## Pb4S3Te (space group R3m)
vdW-DF2 results
calculated Eg (direct): 1.468 eV

## RbKCl2 (space group R-3m)
HSE12s results
calculated Eg (direct): 6.387 eV

## BaAg₂Cl₈ (space group No. 97)
DFT (r2SCAN) results
calculated Eg (direct): 0.887 eV

## Li₂GeSSe₂ (space group No. 36)
hybrid DFT (HSE06) results
calculated Eg (direct): 2.957 eV

## Ba₃HfZrTiO₉ (space group No. 156), under biaxial strain of -1% in the (0001) plane
hybrid DFT (HSE06) results
calculated Eg (direct): 4.333 eV
strain energy Es: 3.097 meV/atom
half-trace of the in-plane stress tensor (compression negative): -3.609 GPa

## GaAl2N3 (space group P4/nmm), at 5 GPa
DD-r2SCANH results
calculated Eg (direct): 4.552 eV
measured: GaAl2N3 (alloy, P63mc): band gap = 4.87 eV (film, optical transmittance and reflectance)

## In₄Al₂PAs₅ (space group No. 156)
hybrid DFT (HSE06) results
calculated Eg (direct): 1.055 eV
harmonic average of the effective mass of holes over crystal directions: 0.184 mₑ

## TlSbTeO₆ (space group No. 149), under biaxial strain of -2% in the (0001) plane
hybrid DFT (HSE06) results
calculated Eg (direct): 3.548 eV

## K₂CaH₃F (space group No. 71)
DD-r2SCANH results
calculated Eg (direct): 6.506 eV

## 4H-ZnS (space group No. 186), +2% uniaxial deformation along [112̄0], cell otherwise fixed
DFT (PBEsol) results
calculated Eg (direct): 2.013 eV
measured: unstrained ZnS (4H, P63mc): band gap = 3.85 eV

## anatase-type ZrO₂, under biaxial strain of -1.2% in the (110) plane
DFT (PBEsol) results
calculated Eg (direct): 4.029 eV
measured: unstrained ZrO2 (monoclinic, P21/c): smallest direct gap = 5.3 eV (electron energy loss spectroscopy)

## GaAlAs₂ (space group No. 156), under biaxial strain of +0.5% in the (0001) plane
optPBE-vdW results
calculated Eg (direct): 0.467 eV

## CsLiGeF₆ (space group No. 149)
hybrid DFT (HSE06) results
calculated Eg (direct): 8.562 eV

## La₂PtO₂ (space group No. 139)
DFT (r2SCAN) results
calculated Eg (direct): 1.362 eV

## MgHg₃S₄ (space group No. 215)
GW (G0W0@r2SCAN) results
calculated Eg (direct): 1.283 eV

## AlN (space group No. 216), uniaxially strained by -1.5% along [111]
PBE0 results
calculated Eg (direct): 6.522 eV
measured: AlN (F-43m): smallest direct gap = 5.93 eV (film, spectroscopic ellipsometry)

## GeSiC₂ (space group No. 187)
HSE06+D3(BJ) results
calculated Eg (direct): 2.431 eV

## Ra₂ZnWO₆ (space group No. 225)
HISS results
calculated Eg (direct): 5.413 eV
harmonic average of the effective mass of holes over crystal directions: 0.991 mₑ
modulus of rigidity (Hill average): 49.64 GPa
isotropic Young's modulus in the Voigt–Reuss–Hill (VRH) scheme: 133.4 GPa
elastic stiffness coefficient c11: 165.0 GPa
elastic stiffness coefficient c12: 131.2 GPa

## MgLaNO (space group No. 123)
hybrid DFT (HSE06) results
calculated Eg (direct): 1.621 eV

## Ge₃Si₆C (space group No. 8), uniaxially strained by -1.5% along [001]
r2SCAN+rVV10 results
remark: doubtful: the gap is so narrow that the bands may be crossed or inverted
calculated Eg (direct): 0.496 eV

## InGa₂P₃ (space group No. 119), pressure: 2 GPa
GAM results
calculated Eg (direct): 1.684 eV

## NaMg₂AlS₄ (space group No. 121), under biaxial strain of +2.4% in the (100) plane
DSH results
calculated Eg (direct): 5.492 eV

## InGa5AlSb7 (space group R3m)
hybrid DFT (HSE06) results
calculated Eg (direct): 0.588 eV

## InPS₃ (space group No. 12)
HSE06+D3(BJ) results
calculated Eg (direct): 1.774 eV
harmonic average of the effective mass of holes over crystal directions: 0.547 mₑ

## Pb₂Cd₂S₃Te (space group No. 8), uniaxially strained by -0.8% along [010]
hybrid DFT (HSE06) results
calculated Eg (direct): 1.670 eV
strain energy Es: 0.397 meV/atom
σ_uniaxial (tensile > 0): -0.611 GPa

## coesite (SiO₂) (space group No. 15)
vdW-DF-cx results
calculated Eg (direct): 6.026 eV
measured: SiO2 (P42/mnm): optical gap = 8.75 eV (single crystal, 290 K, optical absorption threshold)

## KLiO (space group Cmce), +0.75% shear strain between [100] and [010]
evGW0@r2SCAN results
calculated Eg (direct): 5.070 eV

## Ga₂Al₂PAs₃ (space group No. 38), using the Ga₂Al₂PSb₃ cell parameters
evGW0@r2SCAN results
calculated Eg (direct): 0.926 eV

## K₃NaS₄O₁₀ (space group No. 6)
DSH results
calculated Eg (direct): 7.130 eV

## Sr6SiGeO2 (space group Imm2), at 1 GPa
hybrid DFT (HSE06) results
calculated Eg (direct): 0.580 eV

## HfTi₂GeO₈ (space group No. 47)
CAM-B3LYP results
calculated Eg (direct): 6.068 eV

## Mg₂Al₂S₂Se₃ (space group No. 164)
r2SCAN0 results
calculated Eg (direct): 3.517 eV